| crystal | symmetry | case | theory | remark | result | lab value |
|---|---|---|---|---|---|---|
| TiMo2N3 | P-6m2 | - | PET-OMat-S (machine-learned potential) | - | VRH shear modulus G 185.0 GPa; polycrystalline Young's modulus (Hill) 462.8 GPa; relative energy vs. P-3m1 ordering 2.803 meV atom⁻¹ | - |
| anatase-type SnO2 | I41/amd | - | GGA-PBEsol | without LO-TO splitting | highest Γ-point phonon frequency 724 cm^-1 | SnO2 (rutile, P42/mnm): highest zone-centre phonon = 776 cm⁻¹ (B2g Raman) |
| FePtNi$_3$ | No. 107 | - | MS2 | - | density of electronic states g(E) within roughly 0.2 eV on either side of the Fermi level 0.778 states/eV per atom; spin polarisation near the Fermi level -53.55 %; maximum atom-resolved spin moment 2.918 μB | - |
| PbSe | No. 225 | fixed PbS cell | optB88-vdW | - | bulk modulus K 77 GPa | unstrained PbSe (cubic, Fm-3m): bulk modulus = 54 GPa (from elastic constants) |
| CoNi$_2$Sn$_6$ | No. 71 | - | PET-OMat-S (machine-learned potential) | - | wavenumber of the lowest-lying optical phonon at the Brillouin zone centre (negative if imaginary) 63.38 cm^-1 | - |
| Pd6SiGe2 | P3 | - | GGA-PBE | - | density of electronic states g(E) within roughly 0.2 eV on either side of the Fermi level 0.224 states/eV per atom | - |
| η2-AlCu | - | uniaxial strain ∥ [001]: +3% | DFT-LDA | - | mean atomic volume 13.5 Å3/atom | unstrained AlCu (C2/m): volume = 14.03 Å³/atom (diffraction) |
| Mn$_2$VMoO$_8$ | No. 12 | - | PBE+U | - | mean atomic volume 13.7 Å3/atom | - |
| cubic CuRh$_2$O$_4$ | - | - | LDA+U | - | net magnetic moment μ 0.07 Bohr magnetons per atom | - |
| NaBe2Ge2 | P4/nmm | - | WC | - | formation energy per atom 0.03 eV per atom | - |
| ScHO2 | Cmc21 | - | DFT-LDA | doubtful: it includes the strain energy of another functional's geometry | formation energy per atom -2.96 eV per atom | ScHO2 (orthorhombic): formation enthalpy = -1093.3 kJ/mol (298 K) |
| Na$_2$HPO$_4$ | No. 4 | uniaxial strain ∥ [010]: +1% | r2SCAN meta-GGA | - | unit-cell parameter a 5.348 Å; b-axis length 6.883 Å; c-axis lattice parameter 5.421 Å; calculated density 2.630 g/cm3; average nearest-neighbor distance ⟨d$_{NN}$⟩ 1.590 Å; shortest Na–neighbor distance in the first coordination shell 2.275 Å | unstrained Na2HPO4 (nahpolite, P21/m): density = 2.58 g/cm³ |
| LaNi$_2$SnSi | No. 107 | - | GGA-PBE | - | density of electronic states g(E) within roughly 0.2 eV on either side of the Fermi level 0.778 states/eV per atom | - |
| SnSe$_2$O$_6$ | No. 205 | uniaxial strain ∥ [001]: +0.75% | r2SCAN meta-GGA | - | E$_{strained}$ − E$_{unstrained}$ 0.056 meV atom⁻¹; uniaxial stress (+ tensile, − compressive) 0.235 GPa | - |
| CdS | No. 187 | - | MACE-MPA-0 (machine-learned potential) | doubtful: it includes the strain energy of another functional's geometry | relative energy vs. the wurtzite polymorph 282.1 meV atom⁻¹ | - |
| Cd$_2$MgTe$_3$ | No. 119 | - | r²SCAN+rVV10 | - | calculated E$_g$ 1.70 eV | - |
| PbSnSSe | No. 38 | at 6 gigapascals | DFT-LDA | - | calculated E$_g$ 0.26 eV | - |
| GeSn$_3$ | No. 115 | - | GGA-PBEsol | doubtful | density of electronic states g(E) within roughly 0.2 eV on either side of the Fermi level 0.102 states/eV per atom | - |
| rocksalt SnP | - | uniaxial strain ∥ [001]: +1.5% | GGA-PBE | - | density of electronic states g(E) within roughly 0.2 eV on either side of the Fermi level 0.327 states/eV per atom; average band velocity magnitude at E$_F$ 13.62 10⁵ m/s; E$_{strained}$ − E$_{unstrained}$ 1.923 meV atom⁻¹; uniaxial stress (+ tensile, − compressive) 1.982 GPa | - |
| Zn3Bi2 | Pn-3m | - | LDA (VWN) | doubtful | density of electronic states g(E) within roughly 0.2 eV on either side of the Fermi level 0.291 states/eV per atom | - |
| MnFe$_2$Pt | No. 25 | uniaxial strain ∥ [010]: +1.5% | GGA-PBE | - | mean transverse strain ε$_{trans}$ -0.523 % | - |
| spinel CdGa$_2$O$_4$ | No. 227 | - | r2SCAN meta-GGA | doubtful: it includes the strain energy of another functional's geometry | formation energy per atom -1.88 eV per atom | formation enthalpy = -324.1 kcal/mol (298 K) |
| PdIn$_2$Zn | No. 25 | fixed PdCd$_2$Zn cell | GGA-PBEsol | - | density of electronic states g(E) within roughly 0.2 eV on either side of the Fermi level 0.298 states/eV per atom; average band velocity magnitude at E$_F$ 7.520 10⁵ m/s | - |
| GaAlPSb | No. 25 | - | GGA-PBEsol | - | unit-cell parameter a 4.090 Å; b-axis length 4.095 Å; c-axis lattice parameter 5.811 Å; calculated density 4.255 g/cm3; average nearest-neighbor distance ⟨d$_{NN}$⟩ 2.463 Å | - |